First-principles data

- V2Sc2Ge2N (I4/mmm), Sn-for-Ge substitution (Sn_{Ge}), 1 in every 10 substituted: r²SCAN+D3(BJ)-ATM (remark: doubtful: the cells may differ in a second way, such as a distortion that only some of them made, so their differences needn't come from the stated change) density of states within about 0.4 eV of the Fermi energy 0.592 states/eV per atom
- Ti3Ta2C5 (R-3m), neutral missing C atom (v_{C}) (next to 6 Ti), supercell size: 40 atoms: r²SCAN average nearest-neighbor outward relaxation at the defect site 0.091 Å, maximum host-atom displacement Δr_max 0.097 Å
- HfZrO4 (Pc), (010) surface, 10.1 Å film: PBE0@PBE calculated E_g 6.0 eV
- La2ZnIn (P4/mmm), (110) surface, 5.3 Å film: GGA-PBEsol (remark: doubtful: the cells may differ in a second way, such as a distortion that only some of them made, so their differences needn't come from the stated change) density of states within about 0.2 eV of the Fermi energy 1.261 states/eV per atom
- Zr4HfC4N(1 1 0) surface (I4/mmm), 9.3 Å slab: r²SCAN vacuum work function 3.5 eV
- Cu5Pd7(1 0 0) surface (C2/m), 7.2 Å slab: vdW-DF-cx (remark: doubtful: it includes the strain energy of another functional's geometry) E_surf 2.1 J m-2
- Cd2HgTe3 (Cc), (010) surface, 6.9 Å film: HISS calculated E_g 2.2 eV
- Ti8Ta6Al (R-3), (10-11) surface, 11.8 Å film: SG4 density of states within about 0.2 eV of the Fermi energy 1.252 states/eV per atom
- ZnCsBr3(0 0 1) surface (C2/m), 5.8 Å slab: HSEsol calculated E_g 5.4 eV
- AlFe3 (Fm-3m), Zr-for-Al substitution (Zr_{Al}), 1 in every 8 substituted: GGA-PBEsol density of states within about 0.4 eV of the Fermi energy 1.012 states/eV per atom, degree of spin polarisation around E_F -19.78 %, net spin magnetic moment per cell 45.34 μ_B, largest single-site spin moment (m_max) 2.349 μ_B
- Pd11NiTa2Ca2 (I4/mmm): r²SCAN mass per unit volume 10.90 g/cc, average nearest-neighbour interatomic distance 2.759 Å, lattice parameter along the a axis 5.652 Å, cell parameter along the c axis 15.93 Å, average bond length from Pd to its 12 closest atoms 2.819 Å, average bond length from Ni to its 12 closest atoms 2.874 Å
- BaSn2O3 (C2/c), (110) surface, 10.0 Å film: MACE-MPA-0 (machine-learned potential) E_surf 0.3 J m-2
- GaAgSe2 (P-4m2), neutral Ag on the Se site (Ag_{Se}), relative to the pure elements, supercell of 32 atoms: DFT-LDA (remark: doubtful: it includes the strain energy of another functional's geometry) formation energy E_f 2.5 eV
- LaOH (R-3m), neutral interstitial Li (Li_{i}), supercell size: 24 atoms: r²SCAN+D3(BJ) calculated largest eigenvalue gap in the neighborhood of the Fermi level 2.609 eV, calculated HOMO-LUMO gap 0.357 eV
- M'-TaYO4 (P2/c): revPBE0 calculated largest eigenvalue gap in the neighborhood of the Fermi level 6.469 eV, calculated HOMO-LUMO gap 6.469 eV [experiment: optical gap = 5.1 eV (at an unstated temperature, from absorption and luminescence, on a powder)]
- PtSn2Se6 (P-31m): HSEsol calculated minimum vertical band gap 1.663 eV
- Al3Co3VNb2Li3 (Cc): r²SCAN+rVV10 average volume per atom 13 A^3/atom
- GaCdAgTe3 (Cm): r²SCAN lattice parameter along the a axis 14.90 Å, cell parameter along the b axis 4.462 Å, cell parameter along the c axis 6.462 Å
- Ge9Si5 (Cm), neutral Si interstitial, 42-atom cell: HSE calculated largest eigenvalue gap in the neighborhood of the Fermi level 0.917 eV, calculated HOMO-LUMO gap 0.000 eV
- cubic elpasolite InKCs2Cl6, Pb-for-In substitution (Pb_{In}), 1 in every 4 substituted: r²SCAN+rVV10 net spin magnetic moment per cell 1 μ_B, largest single-site spin moment (m_max) 0.241 μ_B
- AlFeMnB2 (C2/m): SevenNet-l3i5 (machine-learned potential) Hill shear modulus 98.26 GPa, Hill-averaged Young's modulus 253.9 GPa, maximum zone-centre phonon frequency ω_max of the modelled cell 784.4 1/cm, ΔH_mix relative to Mn2AlB2 (Cmmm) and Fe2AlB2 (Cmmm) 6.803 meV atom⁻¹, VRH Poisson's ratio 0.292, isotropic aggregate V_P 7.597 km s⁻¹
- Co5Ag3 (P3m1): PET-OMat-S (machine-learned potential) heat of formation 0.3 eV atom⁻¹
- Zn2CuPd6(1 0 0) surface (Fmmm), 4.0 Å slab: HSE (remark: doubtful: it includes the strain energy of another functional's geometry) E_surf 1.5 J m-2
- V2Ru, (0001) film, about 13 Å thick ({111} on the underlying cubic axes): GGA-PBEsol density of states within about 0.2 eV of the Fermi energy 0.949 states/eV per atom